Relaxed structures from a DFT study of Fe on Li's site in LiNbO3 (R3c)

They can include metastable forms and reference structures, such as a clean host or a free molecule. Learned potentials proposed many of the starting structures, and made any amorphous part.

A periodic cell (FeLi15Nb16O48, charge -2, atomic moments summing to 1 μB), relaxed in r2SCAN with forces of up to 0.24 eV/Å left:
80
Lattice="-5.1376 -8.8986 0 -10.2753 0 0 -5.1376 -2.9662 -9.2559" pbc="T T T"
Li -15.418 -11.844 -9.244
Li -12.841 -7.423 -9.239
Li -7.716 -7.398 -9.241
Fe -5.295 -2.909 -8.916
Nb -17.987 -10.406 -8.582
Nb -12.792 -10.438 -8.617
Nb -15.412 -5.98 -8.574
Nb -10.288 -5.972 -8.579
O -14.54 -10.571 -7.654
O -9.467 -10.495 -7.649
O -17.343 -8.872 -7.593
O -12.184 -8.888 -7.617
O -14.452 -7.331 -7.645
O -9.306 -7.307 -7.642
O -11.988 -6.119 -7.65
O -6.837 -6.098 -7.637
O -14.724 -4.435 -7.582
O -9.647 -4.425 -7.601
O -6.81 -2.957 -7.561
O -11.903 -2.856 -7.641
Li -15.42 -8.945 -6.936
Li -10.299 -8.883 -6.907
Li -12.833 -4.469 -6.927
Li -7.753 -4.533 -6.903
Nb -12.835 -7.426 -6.268
Nb -7.689 -7.414 -6.255
Nb -10.231 -2.943 -6.286
Nb -5.146 -2.984 -6.24
O -16.125 -10.317 -5.331
O -11.003 -10.331 -5.307
O -13.855 -8.753 -5.305
O -8.729 -8.734 -5.287
O -16.316 -7.575 -5.328
O -11.182 -7.582 -5.328
O -13.547 -5.88 -5.331
O -8.42 -5.867 -5.32
O -11.283 -4.281 -5.298
O -6.127 -4.322 -5.252
O -13.75 -3.114 -5.316
O -8.614 -3.135 -5.307
Li -7.706 -10.365 -4.626
Li -15.399 -5.937 -4.623
Li -10.285 -5.914 -4.628
Li -7.725 -1.479 -4.606
Nb -12.825 -4.463 -3.974
Nb -15.423 -8.933 -3.944
Nb -10.291 -8.928 -3.943
Nb -7.711 -4.48 -3.929
O -11.989 -9.057 -2.991
O -6.846 -9.063 -3.029
O -14.754 -7.373 -3.002
O -9.646 -7.378 -2.962
O -11.884 -5.819 -3.015
O -6.76 -5.836 -3.004
O -9.417 -4.621 -2.996
O -4.27 -4.608 -3.025
O -12.191 -2.925 -2.96
O -7.069 -2.929 -2.964
O -9.312 -1.382 -3.021
O -4.174 -1.374 -3.01
Li -12.856 -7.406 -2.329
Li -7.715 -7.438 -2.321
Li -10.29 -2.982 -2.305
Li -5.168 -2.979 -2.309
Nb -5.093 -5.902 -1.67
Nb -10.266 -5.929 -1.637
Nb -7.713 -1.468 -1.619
Nb -2.565 -1.478 -1.642
O -13.657 -8.864 -0.657
O -8.435 -8.823 -0.722
O -11.317 -7.261 -0.664
O -6.134 -7.263 -0.729
O -13.739 -6.087 -0.702
O -8.64 -6.097 -0.67
O -11.001 -4.368 -0.695
O -5.85 -4.388 -0.703
O -8.737 -2.817 -0.668
O -3.574 -2.804 -0.662
O -11.171 -1.561 -0.674
O -6.06 -1.633 -0.69

A periodic cell (FeLi15Nb16O48, charge +7, net moment 4 μB), relaxed in HSE06 with forces of up to 0.14 eV/Å left:
80
Lattice="-5.1376 -8.8986 0 -10.2753 0 0 -5.1376 -2.9662 -9.2559" pbc="T T T"
Fe -5.255 -2.932 -8.953
Nb -12.972 -10.239 -8.614
Nb -15.469 -6.015 -8.614
Nb -10.371 -5.93 -8.647
Nb -17.827 -10.311 -8.506
O -9.43 -10.679 -7.758
O -14.82 -4.242 -7.801
O -6.608 -2.808 -7.761
O -9.279 -7.277 -7.695
O -14.411 -7.144 -7.652
O -6.77 -6.18 -7.683
O -9.603 -4.454 -7.669
O -11.843 -2.826 -7.716
O -14.472 -10.598 -7.599
O -12.279 -8.852 -7.642
O -11.897 -6.164 -7.647
O -17.256 -8.904 -7.49
Li -15.272 -8.854 -7.044
Li -10.402 -8.936 -7.018
Li -7.611 -4.509 -7.041
Li -12.845 -4.425 -7.023
Nb -7.937 -7.439 -6.366
Nb -10.137 -3.165 -6.342
Nb -12.876 -7.339 -6.19
Nb -5.114 -2.949 -6.07
O -8.774 -8.709 -5.352
O -14.027 -8.647 -5.401
O -8.599 -3.239 -5.361
O -16.105 -10.419 -5.288
O -10.969 -10.337 -5.309
O -11.274 -7.648 -5.281
O -8.323 -5.921 -5.33
O -13.457 -5.821 -5.338
O -6.097 -4.319 -5.331
O -11.255 -4.241 -5.311
O -13.752 -3.116 -5.268
O -16.373 -7.579 -5.216
Li -12.947 -10.376 -4.877
Li -15.325 -5.89 -4.66
Li -7.737 -10.261 -4.64
Li -10.305 -5.957 -4.631
Nb -10.372 -8.866 -3.895
Nb -7.671 -4.631 -3.947
Nb -12.753 -4.353 -3.913
Nb -15.333 -8.882 -3.816
O -6.749 -9.086 -3.056
O -9.225 -1.395 -3.082
O -9.694 -7.364 -2.995
O -6.665 -5.848 -2.989
O -11.791 -5.707 -3.007
O -9.281 -4.709 -3.01
O -4.15 -4.708 -2.966
O -6.986 -3.015 -3.021
O -12.157 -2.892 -2.977
O -4.123 -1.265 -3.012
O -11.943 -9.089 -2.93
O -14.677 -7.42 -2.907
Li -7.745 -7.458 -2.456
Li -10.228 -3.011 -2.462
Li -12.76 -7.332 -2.44
Li -5.027 -2.985 -2.397
Nb -7.643 -1.751 -1.823
Nb -10.295 -5.913 -1.672
Nb -4.992 -5.872 -1.652
Nb -2.683 -1.384 -1.664
O -10.896 -4.331 -0.759
O -8.725 -2.772 -0.751
O -8.375 -8.8 -0.736
O -11.33 -7.208 -0.696
O -8.623 -6.128 -0.706
O -5.754 -4.464 -0.684
O -3.55 -2.736 -0.74
O -6.099 -1.728 -0.702
O -13.798 -8.946 -0.587
O -5.969 -7.476 -0.572
O -13.754 -6.178 -0.648
O -11.139 -1.355 -0.583
Li -10.329 -8.924 -0.153
Li -2.596 -4.348 -0.162
Li -7.713 -4.422 -0.012

A periodic cell (FeLi15Nb16O48, charge +6, net moment 1 μB), relaxed in HSE06 with forces of up to 0.18 eV/Å left:
80
Lattice="-5.1376 -8.8986 0 -10.2753 0 0 -5.1376 -2.9662 -9.2559" pbc="T T T"
Fe -5.124 -2.979 -9.025
Nb -17.841 -10.337 -8.579
Nb -12.893 -10.285 -8.614
Nb -15.463 -6.057 -8.591
Nb -10.327 -5.876 -8.586
O -9.397 -10.711 -7.795
O -14.818 -4.295 -7.796
O -6.552 -2.829 -7.799
O -14.413 -10.645 -7.673
O -12.24 -8.859 -7.661
O -9.297 -7.28 -7.702
O -11.92 -6.172 -7.688
O -6.802 -6.174 -7.71
O -9.654 -4.439 -7.658
O -11.816 -2.812 -7.659
O -17.319 -8.915 -7.575
O -14.45 -7.207 -7.623
Li -7.689 -4.454 -7.124
Li -15.314 -8.974 -6.954
Li -10.359 -8.945 -7.019
Li -12.846 -4.462 -7.009
Nb -7.939 -7.41 -6.346
Nb -10.34 -2.97 -6.259
Nb -12.83 -7.36 -6.214
Nb -5.116 -2.98 -6.105
O -15.997 -10.328 -5.382
O -8.758 -8.734 -5.37
O -13.936 -8.64 -5.368
O -13.423 -5.824 -5.363
O -8.591 -3.179 -5.376
O -10.943 -10.355 -5.339
O -11.232 -7.65 -5.311
O -16.376 -7.517 -5.296
O -8.316 -5.925 -5.316
O -11.241 -4.264 -5.301
O -6.089 -4.327 -5.28
O -13.746 -3.139 -5.31
Li -17.944 -10.302 -4.687
Li -12.875 -10.291 -4.743
Li -10.29 -5.964 -4.653
Li -15.26 -5.912 -4.697
Nb -7.799 -4.316 -4.057
Nb -15.382 -8.935 -3.891
Nb -10.339 -8.889 -3.906
Nb -12.767 -4.4 -3.898
O -6.792 -9.106 -3.121
O -11.939 -9.113 -2.995
O -9.688 -7.375 -3.013
O -14.822 -7.342 -3.048
O -11.799 -5.733 -3.004
O -9.296 -4.693 -3.03
O -4.163 -4.7 -2.999
O -12.158 -2.915 -2.977
O -7.087 -2.948 -2.993
O -9.259 -1.343 -3.041
O -4.133 -1.293 -3.007
O -6.772 -5.833 -2.905
Li -12.824 -7.392 -2.472
Li -7.778 -7.502 -2.431
Li -10.238 -2.988 -2.389
Li -5.12 -2.99 -2.37
Nb -10.26 -5.944 -1.662
Nb -2.655 -1.429 -1.681
Nb -4.972 -5.897 -1.629
Nb -7.729 -1.572 -1.634
O -8.315 -8.817 -0.773
O -8.581 -6.159 -0.752
O -10.888 -4.367 -0.755
O -11.282 -7.259 -0.709
O -13.69 -6.138 -0.692
O -5.768 -4.488 -0.746
O -8.721 -2.811 -0.732
O -3.558 -2.737 -0.729
O -6.109 -1.701 -0.701
O -13.754 -8.921 -0.632
O -5.897 -7.488 -0.605
O -11.092 -1.393 -0.635
Li -7.661 -4.429 -0.052
Li -2.589 -4.373 -0.124
Li -5.084 -0.031 -0.069

A periodic cell (FeLi15Nb16O48, charge +5, net moment 2 μB), relaxed in HSE06 with forces of up to 0.13 eV/Å left:
80
Lattice="-5.1376 -8.8986 0 -10.2753 0 0 -5.1376 -2.9662 -9.2559" pbc="T T T"
Fe -5.129 -2.964 -9.026
Nb -17.833 -10.35 -8.581
Nb -12.903 -10.28 -8.61
Nb -15.48 -6.047 -8.582
Nb -10.335 -5.871 -8.579
O -9.421 -10.7 -7.799
O -14.821 -4.285 -7.796
O -6.562 -2.821 -7.8
O -14.411 -10.649 -7.653
O -12.246 -8.849 -7.663
O -9.303 -7.272 -7.693
O -11.927 -6.163 -7.673
O -6.812 -6.152 -7.695
O -9.661 -4.43 -7.651
O -11.827 -2.787 -7.661
O -17.33 -8.892 -7.593
O -14.467 -7.2 -7.613
Li -10.364 -8.932 -7.016
Li -12.829 -4.429 -6.994
Li -7.699 -4.444 -7.023
Li -15.337 -8.989 -6.934
Nb -7.94 -7.417 -6.344
Nb -12.848 -7.356 -6.2
Nb -10.245 -2.986 -6.187
Nb -5.126 -2.963 -6.108
O -15.992 -10.334 -5.367
O -13.93 -8.664 -5.374
O -8.77 -8.741 -5.375
O -10.955 -10.343 -5.332
O -11.242 -7.633 -5.302
O -16.373 -7.528 -5.29
O -8.326 -5.938 -5.311
O -13.463 -5.835 -5.349
O -11.271 -4.278 -5.302
O -6.107 -4.303 -5.31
O -8.609 -3.233 -5.34
O -13.756 -3.128 -5.308
Li -12.889 -10.391 -4.704
Li -17.926 -10.305 -4.695
Li -15.331 -5.907 -4.637
Li -10.284 -5.934 -4.649
Nb -15.361 -8.927 -3.88
Nb -10.351 -8.881 -3.898
Nb -7.673 -4.503 -3.9
Nb -12.768 -4.395 -3.906
O -6.783 -9.1 -3.11
O -11.94 -9.103 -2.977
O -14.753 -7.388 -3.028
O -9.681 -7.375 -3.009
O -6.697 -5.795 -2.986
O -11.819 -5.734 -2.997
O -9.32 -4.71 -3.011
O -4.169 -4.686 -2.998
O -7.082 -2.952 -2.979
O -12.167 -2.913 -2.976
O -9.255 -1.366 -3.036
O -4.137 -1.284 -3.006
Li -7.727 -7.447 -2.465
Li -12.841 -7.38 -2.425
Li -10.233 -2.998 -2.423
Li -5.116 -2.971 -2.352
Nb -10.265 -5.923 -1.668
Nb -5.018 -5.879 -1.658
Nb -2.654 -1.411 -1.675
Nb -7.734 -1.596 -1.647
O -8.332 -8.806 -0.769
O -11.297 -7.258 -0.718
O -13.738 -6.152 -0.711
O -8.606 -6.151 -0.728
O -5.741 -4.458 -0.718
O -10.906 -4.361 -0.743
O -8.724 -2.819 -0.717
O -3.552 -2.718 -0.721
O -6.113 -1.693 -0.694
O -13.767 -8.927 -0.624
O -5.924 -7.483 -0.618
O -11.1 -1.39 -0.633
Li -2.618 -4.398 -0.117
Li -7.66 -4.43 -0.036
Li -5.103 -0.027 -0.036

A periodic cell (FeLi15Nb16O48, charge +4, net moment 3 μB), relaxed in HSE06 with forces of up to 0.14 eV/Å left:
80
Lattice="-5.1376 -8.8986 0 -10.2753 0 0 -5.1376 -2.9662 -9.2559" pbc="T T T"
Fe -5.135 -2.96 -9.037
Nb -17.848 -10.363 -8.602
Nb -12.913 -10.274 -8.597
Nb -15.466 -6.044 -8.593
Nb -10.274 -5.93 -8.522
O -9.428 -10.698 -7.806
O -14.819 -4.282 -7.802
O -6.571 -2.819 -7.8
O -12.211 -8.853 -7.668
O -9.259 -7.235 -7.662
O -11.915 -6.166 -7.666
O -6.783 -6.148 -7.675
O -9.655 -4.402 -7.66
O -11.832 -2.792 -7.674
O -14.421 -10.609 -7.64
O -17.381 -8.899 -7.638
O -14.433 -7.189 -7.635
Li -10.289 -8.873 -7.01
Li -7.725 -4.474 -7.016
Li -12.813 -4.448 -7.024
Li -15.409 -8.897 -6.847
Nb -12.839 -7.376 -6.198
Nb -7.739 -7.427 -6.2
Nb -10.249 -2.984 -6.201
Nb -5.136 -2.966 -6.114
O -16.016 -10.349 -5.368
O -13.859 -8.696 -5.369
O -16.369 -7.651 -5.361
O -10.947 -10.347 -5.325
O -8.749 -8.733 -5.348
O -11.214 -7.624 -5.303
O -13.467 -5.854 -5.343
O -8.337 -5.894 -5.309
O -11.275 -4.278 -5.311
O -6.106 -4.31 -5.313
O -8.616 -3.209 -5.341
O -13.761 -3.135 -5.317
Li -12.912 -10.373 -4.691
Li -17.941 -10.317 -4.691
Li -15.377 -5.997 -4.7
Li -10.27 -5.934 -4.699
Nb -15.409 -8.895 -3.92
Nb -10.333 -8.866 -3.908
Nb -7.7 -4.515 -3.912
Nb -12.777 -4.405 -3.915
O -6.786 -9.125 -3.072
O -14.779 -7.359 -3.067
O -9.259 -1.318 -3.068
O -11.926 -9.089 -2.981
O -9.664 -7.367 -3.006
O -6.723 -5.782 -2.968
O -11.825 -5.739 -3.003
O -9.334 -4.69 -3.004
O -4.179 -4.669 -2.997
O -12.178 -2.926 -2.978
O -7.087 -2.939 -3
O -4.14 -1.284 -2.995
Li -7.723 -7.456 -2.457
Li -12.862 -7.382 -2.456
Li -10.23 -2.959 -2.445
Li -5.132 -2.955 -2.311
Nb -10.274 -5.926 -1.661
Nb -5.027 -5.866 -1.678
Nb -7.714 -1.599 -1.671
Nb -2.662 -1.416 -1.665
O -8.34 -8.815 -0.748
O -11.297 -7.267 -0.734
O -13.746 -6.165 -0.738
O -8.613 -6.146 -0.724
O -5.737 -4.458 -0.708
O -10.919 -4.378 -0.73
O -8.747 -2.811 -0.747
O -3.553 -2.736 -0.714
O -6.134 -1.705 -0.705
O -13.788 -8.918 -0.634
O -5.931 -7.485 -0.63
O -11.11 -1.398 -0.628
Li -7.649 -4.399 -0.021
Li -2.636 -4.42 -0.017
Li -5.126 -0.07 -0.024

A periodic cell (FeLi15Nb16O48, charge +2, net moment 5 μB), relaxed in HSE06 with forces of up to 0.24 eV/Å left:
80
Lattice="-5.1376 -8.8986 0 -10.2753 0 0 -5.1376 -2.9662 -9.2559" pbc="T T T"
Fe -5.135 -2.959 -9.196
Nb -17.889 -10.355 -8.561
Nb -12.902 -10.316 -8.557
Nb -15.433 -6.013 -8.555
Nb -10.273 -5.929 -8.526
O -9.36 -10.654 -7.754
O -12.209 -8.853 -7.665
O -9.266 -7.24 -7.663
O -11.915 -6.157 -7.668
O -6.78 -6.153 -7.673
O -14.809 -4.368 -7.748
O -9.645 -4.404 -7.662
O -11.833 -2.794 -7.668
O -6.649 -2.785 -7.748
O -14.47 -10.589 -7.648
O -17.342 -8.87 -7.643
O -14.424 -7.24 -7.645
Li -10.263 -8.903 -6.994
Li -12.849 -4.454 -6.997
Li -7.705 -4.44 -6.999
Li -15.408 -8.898 -6.873
Nb -12.832 -7.399 -6.206
Nb -7.722 -7.408 -6.207
Nb -10.272 -2.978 -6.206
Nb -5.137 -2.962 -6.173
O -16.039 -10.346 -5.358
O -10.92 -10.339 -5.352
O -13.848 -8.715 -5.359
O -8.723 -8.728 -5.355
O -16.358 -7.631 -5.351
O -13.476 -5.879 -5.353
O -11.207 -7.62 -5.319
O -8.345 -5.888 -5.329
O -11.278 -4.283 -5.329
O -6.134 -4.285 -5.348
O -13.774 -3.165 -5.341
O -8.635 -3.185 -5.344
Li -17.964 -10.351 -4.664
Li -12.87 -10.374 -4.662
Li -15.396 -5.955 -4.663
Li -10.273 -5.929 -4.662
Nb -15.409 -8.895 -3.915
Nb -10.288 -8.88 -3.914
Nb -7.706 -4.469 -3.915
Nb -12.817 -4.436 -3.915
O -6.775 -9.118 -3.051
O -11.906 -9.111 -3.02
O -14.777 -7.373 -3.045
O -9.644 -7.375 -3.016
O -11.837 -5.755 -3.017
O -6.712 -5.756 -3.012
O -9.34 -4.674 -3.019
O -4.198 -4.673 -3.026
O -12.204 -2.934 -3.013
O -7.077 -2.927 -3.024
O -9.271 -1.311 -3.046
O -4.132 -1.303 -3.024
Li -12.853 -7.416 -2.38
Li -7.693 -7.431 -2.37
Li -10.261 -2.951 -2.371
Li -5.132 -2.964 -2.333
Nb -10.274 -5.925 -1.632
Nb -5.086 -5.888 -1.638
Nb -7.699 -1.542 -1.638
Nb -2.625 -1.454 -1.636
O -13.601 -8.889 -0.715
O -8.345 -8.847 -0.733
O -6.053 -7.333 -0.714
O -11.291 -7.249 -0.729
O -13.771 -6.143 -0.721
O -8.631 -6.148 -0.719
O -10.91 -4.395 -0.728
O -5.758 -4.422 -0.722
O -8.717 -2.802 -0.733
O -3.569 -2.772 -0.724
O -6.095 -1.698 -0.715
O -11.176 -1.572 -0.707
Li -7.672 -4.423 -0.019
Li -2.601 -4.423 -0.016
Li -5.133 -0.036 -0.022

A periodic cell (FeLi15Nb16O48, charge +1, net moment 4 μB), relaxed in HSE06 with forces of up to 0.13 eV/Å left:
80
Lattice="-5.1376 -8.8986 0 -10.2753 0 0 -5.1376 -2.9662 -9.2559" pbc="T T T"
Fe -5.146 -2.961 -9.171
Nb -17.91 -10.351 -8.553
Nb -12.896 -10.336 -8.55
Nb -15.416 -6.003 -8.548
Nb -10.273 -5.928 -8.538
O -14.493 -10.581 -7.66
O -9.332 -10.603 -7.702
O -17.324 -8.856 -7.654
O -12.21 -8.858 -7.665
O -14.417 -7.265 -7.655
O -9.266 -7.238 -7.667
O -11.911 -6.157 -7.67
O -6.772 -6.154 -7.669
O -14.784 -4.421 -7.695
O -9.646 -4.404 -7.665
O -11.84 -2.79 -7.665
O -6.714 -2.782 -7.684
Li -10.262 -8.893 -6.977
Li -12.837 -4.459 -6.972
Li -7.715 -4.45 -6.972
Li -15.409 -8.9 -6.888
Nb -12.834 -7.411 -6.218
Nb -7.711 -7.406 -6.218
Nb -10.277 -2.97 -6.218
Nb -5.14 -2.964 -6.209
O -16.043 -10.343 -5.352
O -10.91 -10.346 -5.354
O -13.847 -8.72 -5.352
O -8.713 -8.724 -5.358
O -13.475 -5.891 -5.357
O -6.137 -4.277 -5.351
O -16.353 -7.628 -5.344
O -11.205 -7.627 -5.339
O -8.341 -5.885 -5.349
O -11.283 -4.28 -5.348
O -13.784 -3.174 -5.347
O -8.644 -3.179 -5.346
Li -17.972 -10.359 -4.658
Li -12.858 -10.377 -4.653
Li -15.397 -5.944 -4.654
Li -10.272 -5.925 -4.656
Nb -15.409 -8.894 -3.911
Nb -10.278 -8.891 -3.919
Nb -7.701 -4.455 -3.917
Nb -12.833 -4.439 -3.919
O -11.904 -9.116 -3.038
O -6.775 -9.117 -3.044
O -14.776 -7.371 -3.041
O -9.642 -7.375 -3.028
O -11.839 -5.757 -3.029
O -6.711 -5.756 -3.03
O -9.344 -4.672 -3.034
O -4.201 -4.664 -3.045
O -12.206 -2.933 -3.03
O -7.07 -2.931 -3.037
O -9.27 -1.311 -3.041
O -4.136 -1.308 -3.04
Li -12.846 -7.407 -2.364
Li -7.705 -7.426 -2.362
Li -10.256 -2.964 -2.365
Li -5.134 -2.965 -2.335
Nb -10.275 -5.926 -1.629
Nb -5.114 -5.901 -1.622
Nb -7.696 -1.508 -1.62
Nb -2.601 -1.472 -1.622
O -13.494 -8.872 -0.731
O -8.341 -8.85 -0.734
O -11.282 -7.243 -0.73
O -6.119 -7.241 -0.729
O -13.773 -6.142 -0.723
O -8.643 -6.144 -0.719
O -10.909 -4.405 -0.728
O -5.763 -4.405 -0.729
O -8.716 -2.796 -0.734
O -3.576 -2.784 -0.728
O -11.218 -1.667 -0.714
O -6.078 -1.699 -0.719
Li -7.679 -4.429 -0.024
Li -2.592 -4.43 -0.022
Li -5.132 -0.023 -0.023

A periodic cell (FeLi15Nb16O48, net moment 3 μB), relaxed in HSE06 with forces of up to 0.15 eV/Å left:
80
Lattice="-5.1376 -8.8986 0 -10.2753 0 0 -5.1376 -2.9662 -9.2559" pbc="T T T"
Li -15.393 -11.841 -9.245
Fe -5.206 -2.966 -9.145
Nb -12.819 -10.329 -8.616
Nb -17.938 -10.349 -8.541
Nb -15.41 -5.979 -8.544
Nb -10.269 -5.937 -8.538
O -14.524 -10.674 -7.653
O -9.335 -10.568 -7.679
O -12.171 -8.861 -7.664
O -14.412 -7.275 -7.674
O -9.261 -7.249 -7.666
O -11.914 -6.166 -7.677
O -6.769 -6.148 -7.663
O -14.749 -4.446 -7.66
O -11.865 -2.793 -7.668
O -17.324 -8.85 -7.649
O -9.641 -4.443 -7.65
O -6.634 -2.868 -7.632
Li -15.378 -8.941 -6.959
Li -12.813 -4.452 -6.954
Li -10.262 -8.894 -6.948
Li -7.706 -4.444 -6.941
Nb -10.233 -2.908 -6.261
Nb -12.836 -7.425 -6.236
Nb -7.706 -7.404 -6.219
Nb -5.177 -2.967 -6.21
O -13.845 -8.734 -5.362
O -13.476 -5.907 -5.374
O -8.34 -5.88 -5.352
O -11.29 -4.267 -5.381
O -13.775 -3.174 -5.354
O -16.051 -10.327 -5.34
O -10.913 -10.342 -5.329
O -8.711 -8.718 -5.349
O -16.35 -7.617 -5.342
O -11.206 -7.633 -5.338
O -6.124 -4.292 -5.304
O -8.634 -3.179 -5.327
Li -17.983 -10.369 -4.667
Li -10.286 -5.903 -4.657
Li -12.851 -10.378 -4.648
Li -15.392 -5.933 -4.647
Nb -12.807 -4.417 -3.971
Nb -15.412 -8.895 -3.921
Nb -10.282 -8.883 -3.911
Nb -7.711 -4.447 -3.906
O -14.765 -7.371 -3.055
O -11.842 -5.755 -3.063
O -4.192 -4.669 -3.07
O -11.909 -9.108 -3.02
O -6.771 -9.112 -3.044
O -9.637 -7.377 -3.026
O -6.717 -5.754 -3.036
O -9.354 -4.668 -3.029
O -12.207 -2.919 -3.041
O -7.078 -2.923 -3.019
O -9.271 -1.305 -3.038
O -4.138 -1.31 -3.04
Li -12.835 -7.38 -2.362
Li -7.692 -7.409 -2.341
Li -10.268 -2.96 -2.346
Li -5.137 -2.971 -2.346
Nb -5.093 -5.887 -1.65
Nb -10.299 -5.922 -1.617
Nb -7.704 -1.495 -1.604
Nb -2.6 -1.477 -1.628
O -6.131 -7.227 -0.795
O -13.562 -8.886 -0.699
O -8.336 -8.853 -0.742
O -11.314 -7.258 -0.747
O -13.765 -6.138 -0.727
O -8.706 -6.113 -0.685
O -10.938 -4.401 -0.727
O -5.758 -4.397 -0.747
O -8.715 -2.802 -0.736
O -3.583 -2.788 -0.736
O -11.217 -1.709 -0.743
O -6.089 -1.681 -0.705
Li -7.692 -4.445 -0.015
Li -2.58 -4.432 -0.018

A periodic cell (FeLi15Nb16O48, charge -1, net moment 2 μB), relaxed in HSE06 with forces of up to 0.11 eV/Å left:
80
Lattice="-5.1376 -8.8986 0 -10.2753 0 0 -5.1376 -2.9662 -9.2559" pbc="T T T"
Li -15.399 -11.822 -9.241
Li -17.963 -7.441 -9.244
Fe -5.133 -2.955 -9.119
Nb -17.976 -10.427 -8.602
Nb -12.801 -10.332 -8.621
Nb -15.403 -5.967 -8.551
Nb -10.276 -5.932 -8.536
O -12.176 -8.866 -7.657
O -14.413 -7.282 -7.675
O -9.292 -7.234 -7.652
O -11.926 -6.163 -7.678
O -6.759 -6.13 -7.667
O -14.728 -4.453 -7.653
O -9.647 -4.438 -7.653
O -11.869 -2.814 -7.667
O -14.526 -10.669 -7.649
O -9.41 -10.557 -7.578
O -17.38 -8.795 -7.617
O -6.652 -2.893 -7.638
Li -15.432 -8.937 -7.03
Li -10.272 -8.88 -6.924
Li -12.807 -4.451 -6.936
Li -7.703 -4.46 -6.935
Nb -7.671 -7.469 -6.26
Nb -10.245 -2.893 -6.271
Nb -12.846 -7.427 -6.234
Nb -5.159 -2.909 -6.234
O -13.841 -8.741 -5.358
O -13.481 -5.913 -5.368
O -8.321 -5.88 -5.372
O -11.3 -4.273 -5.376
O -16.07 -10.325 -5.338
O -10.947 -10.331 -5.283
O -8.718 -8.708 -5.314
O -16.332 -7.613 -5.323
O -11.212 -7.631 -5.342
O -6.131 -4.266 -5.302
O -13.778 -3.177 -5.332
O -8.654 -3.17 -5.335
Li -7.72 -10.373 -4.663
Li -15.399 -5.902 -4.655
Li -10.259 -5.907 -4.677
Li -7.717 -1.495 -4.642
Nb -7.703 -4.486 -3.966
Nb -12.793 -4.414 -3.97
Nb -15.414 -8.889 -3.921
Nb -10.283 -8.885 -3.917
O -11.845 -5.755 -3.054
O -4.188 -4.672 -3.066
O -9.276 -1.313 -3.052
O -11.909 -9.095 -3.008
O -6.769 -9.109 -3.035
O -14.757 -7.378 -3.05
O -9.64 -7.369 -3.021
O -6.705 -5.763 -3.035
O -9.341 -4.658 -3.05
O -12.203 -2.918 -3.03
O -7.088 -2.93 -3.034
O -4.136 -1.307 -3.031
Li -5.139 -2.976 -2.376
Li -12.829 -7.391 -2.338
Li -7.7 -7.405 -2.347
Li -10.257 -2.98 -2.344
Nb -5.097 -5.886 -1.654
Nb -10.279 -5.919 -1.627
Nb -7.695 -1.529 -1.647
Nb -2.596 -1.478 -1.617
O -13.547 -8.885 -0.754
O -6.109 -7.239 -0.787
O -8.343 -8.848 -0.742
O -11.249 -7.219 -0.708
O -13.76 -6.141 -0.735
O -8.67 -6.103 -0.699
O -10.93 -4.386 -0.734
O -5.763 -4.401 -0.747
O -8.726 -2.81 -0.738
O -3.577 -2.789 -0.727
O -11.218 -1.683 -0.73
O -6.091 -1.686 -0.716
Li -7.709 -4.442 -0.016

A periodic cell (FeLi15Nb16O48, charge -3, net moment 2 μB), relaxed in HSE06 with forces of up to 0.15 eV/Å left:
80
Lattice="-5.1376 -8.8986 0 -10.2753 0 0 -5.1376 -2.9662 -9.2559" pbc="T T T"
Fe -5.168 -2.972 -9.144
Nb -12.814 -10.356 -8.674
Nb -17.923 -10.41 -8.61
Nb -15.377 -6.02 -8.636
Nb -10.259 -5.965 -8.595
O -14.412 -7.295 -7.662
O -9.287 -7.256 -7.658
O -11.93 -6.151 -7.654
O -6.78 -6.152 -7.652
O -6.65 -2.884 -7.652
O -11.868 -2.826 -7.654
O -14.535 -10.62 -7.626
O -9.357 -10.554 -7.644
O -17.388 -8.885 -7.582
O -12.204 -8.879 -7.627
O -14.795 -4.461 -7.586
O -9.676 -4.442 -7.594
Li -15.406 -8.948 -6.977
Li -10.261 -8.91 -6.963
Li -12.843 -4.471 -6.979
Li -7.698 -4.474 -6.97
Nb -12.817 -7.42 -6.291
Nb -7.644 -7.402 -6.313
Nb -5.127 -2.971 -6.288
Nb -10.201 -2.929 -6.314
O -13.488 -5.889 -5.35
O -16.056 -10.327 -5.329
O -10.93 -10.33 -5.321
O -13.843 -8.696 -5.306
O -8.724 -8.642 -5.268
O -16.331 -7.608 -5.342
O -11.213 -7.609 -5.34
O -8.35 -5.861 -5.344
O -11.282 -4.229 -5.299
O -13.76 -3.158 -5.342
O -8.627 -3.154 -5.33
O -6.124 -4.227 -5.237
Li -17.968 -10.358 -4.696
Li -12.824 -10.381 -4.652
Li -15.388 -5.922 -4.669
Li -10.253 -5.913 -4.674
Nb -15.4 -8.923 -3.97
Nb -10.252 -8.936 -4.003
Nb -12.804 -4.462 -4.017
Nb -7.689 -4.505 -3.997
O -11.933 -9.109 -3.004
O -6.782 -9.098 -3.034
O -14.786 -7.377 -3.021
O -11.87 -5.776 -3.043
O -6.722 -5.779 -3.03
O -9.376 -4.66 -3.02
O -4.22 -4.646 -3.043
O -12.248 -2.945 -2.979
O -9.298 -1.315 -3.024
O -4.144 -1.333 -3.031
O -9.691 -7.401 -2.95
O -7.138 -2.946 -2.946
Li -12.834 -7.419 -2.363
Li -7.701 -7.431 -2.359
Li -5.159 -2.987 -2.371
Li -10.272 -2.99 -2.35
Nb -10.233 -5.926 -1.709
Nb -5.066 -5.892 -1.695
Nb -7.64 -1.49 -1.698
Nb -2.566 -1.486 -1.686
O -6.104 -7.214 -0.756
O -13.566 -8.845 -0.687
O -8.347 -8.831 -0.723
O -11.311 -7.192 -0.654
O -13.767 -6.11 -0.719
O -8.667 -6.092 -0.7
O -10.94 -4.385 -0.709
O -5.775 -4.393 -0.726
O -8.726 -2.733 -0.655
O -3.58 -2.734 -0.661
O -11.216 -1.689 -0.739
O -6.069 -1.669 -0.7
Li -10.242 -8.862 -0.018
Li -12.82 -4.438 -0.036
Li -7.682 -4.426 -0.045
